1T'-molybdenum(IV) telluride / SevenNet-l3i5 (machine-learned potential) (remark: doubtful: it includes the strain energy of another functional's geometry) / heat of formation -0.2 eV/atom; vs observed: formation enthalpy = -84 kJ/mol (powder, 298.15 K, quoted from O'Hare and Hope)
rocksalt yttrium mononitride / DFT-PBE (remark: doubtful: the gap is so narrow that the bands may be inverted) / electron effective mass 0.16 m0